Calculated properties

At the r²SCAN level, FeRuTaSc (space group F-43m) shows a computed bandgap energy of 0.00 eV. At the r2SCAN+SOC level, Sc substituting for Zr (13-fold site) in Zr6CoSn2 (space group P-62m) (1 in 18) (remark: doubtful: it includes the strain energy of another functional's geometry) shows a ΔE<sub>sub</sub> of -0.02 eV. According to revPBE0, P replacing As (P<sub>As</sub>) in tilasite (MgCaAsO<sub>4</sub>F) (1 out of 4) has a computed largest energy gap near the Fermi level of 7.347 eV and a computed occupied-unoccupied gap of 7.347 eV. According to HSE12s, a (010)-cut slab of Ag<sub>2</sub>FeLa<sub>5</sub> (slab thickness of about 12 Å, indexed in the ordered cell, La atoms nearest the surface replaced with Ce) has a near-Fermi-level density of states (DOS, window half-width ≈ 0.2 eV) of 0.861 states/eV per atom. According to LDA, the BaKSb (110) surface (space group F-43m) (slab thickness = 8.6 Å) has a VBM depth below vacuum of 3.20 eV. According to HSE, In<sub>3</sub>RhIr<sub>2</sub>Ti<sub>2</sub>Zr (space group Amm2) has a computed bandgap energy of 0.00 eV. At the TM level, BiTeS<sub>2</sub>O (space group P4/nmm) shows a near-Fermi-level density of states (DOS, window half-width ≈ 0.4 eV) of 0.176 states/eV per atom. In experiments on ZnCa2N2 (I4/mmm), the volume is 16.26 Å³/atom (diffraction). According to GGA-PBEsol, ZnCa<sub>2</sub>N<sub>2</sub> (space group I4/mmm) has a V/N of 15.7 Å3/atom.